Compound & Symmetry & System & Method & Remark & Result & experimental value \\
\hline
trigonal Pt1 S1 Se3 Sn1 & P3m1, trigonal & chlorine-on-selenium substitution (Cl_Se) (site 1 of 3), sublattice concentration 1/12 & rev-vdW-DF2 & doubtful: it includes the strain energy of another functional's geometry & ΔE_sub 0.24 eV & - \\
cubic Hf1 Os1 & Pm-3m, cubic & - & PBEsol & - & lattice constant a 3.219 Å; volumetric mass density 18.35 g/cm³; mean nearest-neighbour distance 2.788 Å; minimum interatomic distance 2.788 Å & a = 3.239 Å (diffraction) \\
Ni4Bi3AsP4 & P1 & - & AM05 & doubtful: it includes the strain energy of another functional's geometry & ΔH_mix relative to NiAsP (Pca21) and NiBiP (Pca21) 33.47 meV/atom & - \\
trigonal Nb1 Se4 W1 & P-3m1, trigonal & - & PBE+D3(BJ) & - & electronic density of states near the Fermi level (within about 0.4 eV) 0.385 states/eV per atom & - \\
WC-type niobium nitride & - & - & PBEsol & - & E_f -1.37 eV atom⁻¹ & NbN (phase not stated): formation enthalpy = -237.7 kJ/mol (298 K) \\
rhombohedral Cd1 Mg1 O6 Si1 Sn1 & R3, rhombohedral & gold-on-magnesium substitution (Au_Mg), sublattice concentration 1/4 & r2SCAN & - & ΔE_sub 8.30 eV & - \\
zinc-blende GaAs & F-43m & (110) surface, 14.2 Å film & LDA & - & calculated electronic band gap 0.61 eV & bulk GaAs (F-43m): band gap = 1.4 eV (300 K) \\
orthorhombic C3 Ge1 Si4 & Pmm2, orthorhombic & - & PBEsol & - & electronic density of states near the Fermi level (within about 0.4 eV) 0.114 states/eV per atom & - \\
Ca2SbCl & P3m1 & (11-20) surface, 11.4 Å film & r2SCAN+rVV10 & - & ionization potential 4.13 eV & - \\
monoclinic Al1 As2 Ga1 & Cm, monoclinic & zinc-on-gallium substitution (Zn_Ga) (site 2 of 2), sublattice concentration 1/9 & LDA & doubtful: it includes the strain energy of another functional's geometry & ΔE_sub 0.90 eV & - \\
(001)-oriented orthorhombic indium monoselenide surface & Pnnm, orthorhombic & film thickness 10.3 Å & LAK & doubtful: it includes the strain energy of another functional's geometry & surface energy per unit area 0.47 J/m2 & - \\
Ca2NBr & R-3m & - & HSE06@PBE & - & calculated minimum direct band gap 3.753 eV & - \\
InGaSb2 & P3m1 & - & PBE & - & volume per atom 33.3 Å^3/atom & - \\
Ga3AsSb2 & P3m1 & - & PBE & - & lattice constant a 4.293 Å; length of lattice vector c 10.51 Å & - \\
(10-10)-oriented trigonal Ni1 Sn2 Zn1 surface & P-3m1, trigonal & film thickness 3.6 Å & PBE & doubtful: it includes the strain energy of another functional's geometry & surface energy per unit area 0.71 J/m2 & - \\
hexagonal boron arsenide & P63/mmc, hexagonal & 2D sheet, layer count 4 & HSE06 & - & calculated minimum direct band gap 0.389 eV & bulk BAs (zinc blende, F-43m): smallest direct gap = 4.12 eV (300 K, spectroscopic ellipsometry) \\
monoclinic Cd1 Pb4 S1 Te4 & Cm, monoclinic & neutral cadmium-on-lead antisite defect (Cd_Pb) (site 1 of 4), 30-atom supercell, referenced to the pure elements & PET-MAD-S 1.6 (machine-learned potential) & - & E_f 0.29 eV & - \\
orthorhombic In2 N4 Sc1 Y1 & Pmmm, orthorhombic & hafnium-on-yttrium substitution (Hf_Y), sublattice concentration 1/4 & PBEsol & - & lattice constant a 3.278 Å; b-axis length 4.703 Å; length of lattice vector c 6.548 Å; avg. dopant–NN distance (6 neighbors) 2.253 Å; volume change per atom -0.790 % & - \\
(11-20)-oriented hexagonal Mo1 Ru1 surface & P-6m2, hexagonal & film thickness 4.2 Å & PBE & - & electronic density of states near the Fermi level (within about 0.2 eV) 1.384 states/eV per atom & - \\
Bi2 Ge1 Sb2 Sn1 Te8 & - & 2D sheet & PBEsol & - & E_f -0.13 eV atom⁻¹ & - \\
(111)-oriented cubic nickel surface & Fm-3m, cubic & film thickness 16.2 Å & PBEsol & - & electronic density of states near the Fermi level (within about 0.2 eV) 1.793 states/eV per atom; spin polarization P close to the Fermi level -80.27 %; maximum local spin moment 0.709 Bohr magnetons & - \\
(010)-oriented orthorhombic Ni1 Pd1 Si2 surface & Pmc21, orthorhombic & film thickness 11.7 Å & PBEsol & - & mean nearest-neighbour distance 2.325 Å; vertical distance between the film's topmost and bottommost nuclei 10.50 Å; minimum interatomic distance 2.283 Å & - \\
(100)-oriented tetragonal Ga1 In2 N3 surface & I-4m2, tetragonal & film thickness 5.2 Å & SCAN & - & electron affinity (EA) 4.77 eV & - \\
(11-20)-oriented rhombohedral Hg1 S2 Zn1 surface & R3m, rhombohedral & film thickness 6.0 Å & PBE+D3(BJ) & doubtful: it includes the strain energy of another functional's geometry & surface energy per unit area 0.47 J/m2 & - \\
(110)-oriented CsCl-type TiRu surface & - & film thickness 12.9 Å & PBEsol & - & electronic density of states near the Fermi level (within about 0.2 eV) 0.620 states/eV per atom & - \\
monoclinic Ge8 S4 Se1 Te3 & Cm, monoclinic & - & LDA & doubtful: it includes the strain energy of another functional's geometry & E_f -0.18 eV atom⁻¹ & - \\
As2Te3 & C2/m & sheet, 1 layer & PBE+D3(BJ) & - & ionization potential 4.72 eV & - \\
gray tin (tin) & - & (110) surface, H-terminated 11.8 Å slab & r2SCAN+SOC & doubtful: it includes the strain energy of another functional's geometry & surface energy referenced to the bulk and molecular H2 0.486 J/m2 & - \\
rhombohedral C1 Hf2 O1 & R-3m, rhombohedral & - & PBEsol & - & K0 225 GPa & - \\
hexagonal Cl1 In2 Sb1 & P-6m2, hexagonal & - & rev-vdW-DF2 & - & lattice constant a 4.888 Å; length of lattice vector c 15.11 Å; volumetric mass density 4.111 g/cm³; mean nearest-neighbour distance 2.907 Å; mean interlayer distance 7.552 Å & - \\
rhombohedral cadmium metastannate & R32, rhombohedral & aluminum-on-cadmium substitution (Al_Cd), sublattice concentration 1/6 & MACE-MPA-0 (machine-learned potential) & - & ΔE_sub -3.36 eV & - \\
rhombohedral Bi2 S1 Se1 Te1 & R3m, rhombohedral & 2D sheet, 1-layer & SevenNet-l3i5+D3(BJ) (machine-learned potential) & - & E_f -0.32 eV atom⁻¹ & - \\